DFT results

We ran r²SCAN on ordered SrIn2.5Al0.5 in P4/mmm, no. 123 and found that its spectral bandwidth of optical hyperbolicity is 0.00 eV, its CIELAB chroma C*ab is 1, its perceptual lightness L* is 93, its a* is 0.00, its b* value is 1 and its smallest principal value of ħω_p is 6.22 eV. We ran r2SCAN+rVV10 on cinnabar (HgS) in P3221 and found that its computed minimum direct band gap is 1.68 eV. When it is measured, the band gap is 2.0 eV (red form). We ran PBEsol on B1 Ir2 Lu2 in Immm, no. 71 and found that its mean atomic volume is 16.9 Å^3/atom. When Ac1 La1 O2 Te1 in Cmmm, no. 65 is calculated with r2SCAN, averaged at 300 K, the mean hole effective mass mh* is 0.80 m₀. When KHClF in Ima2 is calculated with r²SCAN, the mean atomic volume is 19.4 Å^3/atom. When Cs1 K1 O1 in P4/nmm, no. 129 is calculated with r2SCAN+rVV10, the computed VBM–CBM gap is 1.91 eV. When Ir1 Na1 S2 in R-3m, no. 166 is calculated with HSE06, the computed VBM–CBM gap is 2.16 eV. When double perovskite Sr2MgMoO6 in I4/m, no. 87 is calculated with an independent-particle absorption spectrum (r2SCAN, shifted to HSE06's gap), the birefringence at 589 nm is 0.002, the 589 nm refractive index is 2.25 and the computed absorption onset offset E_onset − Eg is 0.25 eV. We ran r²SCAN on Ge1 P2 in Pbam, no. 55 and found that its mean atomic volume is 22.6 Å^3/atom. We ran r2SCAN+rVV10 on As2 Cl9 Cs3 in P-3m1, no. 164 and found that its main component Vzz of the arsenic EFG tensor is -4.44 10²¹ V/m², its ηQ(As) is 0.00, its nuclear quadrupole resonance frequency of arsenic-75 is 16.7 MHz and its ⁷⁵As quadrupolar coupling constant CQ is 33.4 MHz. We ran r²SCAN on Cu4 In1 Y1 in F-43m, no. 216 and found that its total magnetic moment per atom is 0.00 μB/atom. We ran HSE06 on ZnSb2O6 in P-31m and found that its total magnetic moment per atom is 0.00 μB/atom. We ran r2SCAN, of the electrons alone, at long wavelengths on F22 Ge1 In3 Lu3 in R-3, no. 148 and found that its refr. index is 1.445 and its birefringence is 0.001. We ran phonons alone in r2SCAN, at 300 K on Ca3 N1 Na1 in P63/mmc, no. 194 and found that its electron MFP at room temperature from r²SCAN is 19.3 nm. We ran r²SCAN on Ba3 S1 Si2 in Cmmm, no. 65 and found that its mean atomic volume is 33.2 Å^3/atom. When B2 CoGa in Pm-3m, no. 221 is calculated with r²SCAN, the crystallographic density Dx is 9.17 g/cm3, the decomposition energy (negative if stable) is -13 meV/atom, the E_coh per atom is 3.97 eV atom⁻¹ and the density of states at the Fermi level is 0.31 per eV per atom. When Ag2 Se1 in P63/mmc, no. 194 is calculated with r2SCAN+rVV10, the mean atomic volume is 21.9 Å^3/atom. In experiments on Ag2 Se1 (P212121), the volume is 19.80 Å³/atom (diffraction). When H2 O3 Ti1 in Ima2, no. 46 is calculated with r2SCAN+D4, the mean atomic volume is 8.6 Å^3/atom. We ran r2SCAN+rVV10 on Cr1 S1 Se1 in C2/m, no. 12 and found that its highest hole effective mass in any crystal direction is 2.49 m₀, its energy separation to the next band at the valence band maximum is 0.90 eV, its smallest splitting between the lowest and next conduction bands near the conduction band minimum is 0.32 eV and its minimum VB1–VB2 splitting over states near the VBM is 0.17 eV. When Li2LaI3 in R-3m is calculated with r²SCAN (remark: the magnetic order is undecided), the total magnetic moment per atom is 0.03 μB/atom. We ran G0W0 from r2SCAN (with r2SCAN's spin-orbit coupling added) on Ge1 Hg1 Se4 Sr1 in Ama2, no. 40 and found that its computed lowest direct G₀W₀ quasiparticle gap including SOC is 2.30 eV and its computed G0W0+SOC direct–fundamental gap difference is 0.00 eV. When TcRh5 in P4/mmm is calculated with r²SCAN, the ΔHf is -0.06 eV atom⁻¹. When Cd1 Sb2 Se4 in R-3m, no. 166 is calculated with r2SCAN+rVV10 (remark: without LO-TO splitting), the ω_max(Γ) is 205 1/cm. We ran HSE06 on ordered NaGa0.5Al0.5SiO4 in P-4, no. 81 and found that its computed minimum direct band gap is 6.39 eV. When H2 La1 Sc1 Si2 in Amm2, no. 38 is calculated with phonons alone in r2SCAN, at 300 K, the electron MFP at room temperature from r²SCAN is 12.7 nm. We ran a calculation of effective masses (r2SCAN on HSE06's structure, without spin-orbit coupling) on Ca1 Ge1 Li2 O4 in I-42m, no. 121 and found that its mean hole effective mass mh* is 3.14 m₀, its DOS effective mass of electrons mde is 0.49 m₀, its effective electron mass mn* in the direction of lowest mass is 0.41 m₀, its electron effective mass in the heaviest direction is 0.54 m₀, its splitting between the lowest and next conduction bands at the conduction band minimum is 2.05 eV and its valence-band DOS effective mass is 3.55 m₀. We ran the Bethe-Salpeter equation (on r2SCAN's bands) on F7 Ga1 Hg3 O1 in P3m1, no. 156 and found that its S1 exciton binding energy (BSE) is 0.917 eV, its energy of the first bright exciton relative to the lowest singlet exciton is 0.000 meV, its total oscillator strength of the lowest bright exciton is 0.44 per nm³, its first bright exciton's oscillator strength in its most strongly absorbed polarisation is 0.7 per nm³ and its exciton singlet–triplet splitting is 359.6 meV. When GaHfF7 in Cmme is calculated with r²SCAN, the optical dielectric constant calculated with r2SCAN is 2.42. We ran r2SCAN+rVV10 on Al2 As3 K3 in P21/m, no. 11 and found that its ΔHf is -0.72 eV atom⁻¹. We ran r²SCAN on MAX-phase Ti2GaC and found that its r2SCAN resistivity of a square wire of width 8 nm at room temperature is 19.3 μΩ·cm. When Bi2 Cl1 In1 S4 in C2/m, no. 12 is calculated with r²SCAN, the total magnetic moment per atom is 0.00 μB/atom. When Ac1 Ga1 O1 in Cmcm, no. 63 is calculated with r2SCAN+rVV10, the crystallographic density Dx is 7.46 g/cm3, the decomposition energy (negative if stable) is 70 meV/atom, the E_coh per atom is 5.49 eV atom⁻¹ and the density of states at the Fermi level is 0.24 per eV per atom.